First-principles data

Compound	Symmetry	System	Method	Result	experiment
hexagonal-diamond Ge	P63/mmc	+2.4% uniaxial strain along [11-20]	AM05	lowest zone-center optical phonon frequency (negative if imaginary) 50.59 cm^-1	-
cubic Pt (platinum)	Fm-3m	-	GFN1-xTB (tight binding)	single-crystal elastic constant C11 197.9 GPa; single-crystal elastic constant C12 190.9 GPa; single-crystal elastic constant C44 -22.99 GPa	C11 347 GPa (cubic, single crystal, 298 K), C12 250.7 GPa (single crystal, 300 K), C44 76.5 GPa (single crystal, 300 K)
cubic LaAlO3	Pm-3m	+1% uniaxial strain along [001]	PBE	calculated lowest direct band-gap energy E_dir 3.522 eV	unstrained LaAlO3 (R-3c): band gap 5.6 eV (single crystal, optical measurement)
cubic In4 Mg1 O8 Zn1	F-43m	at 9 GPa	PBE	volume 12.4 A^3/atom	-
Pb1 S2 Se2 Ta1	-	two-dimensional crystal	PW91	electronic DOS in a window of about ±0.2 eV centered on the Fermi energy 0.421 states/eV per atom	-
hexagonal C3 In1 Tl3	P-6m2	-	PBEsol	volume 19.4 A^3/atom	-
AlNbO4	P-4m2	-	PBE	volume 10.1 A^3/atom	-
trigonal C1 O1 Pb1 Si1	P3m1	-	LDA	volume 14.1 A^3/atom	-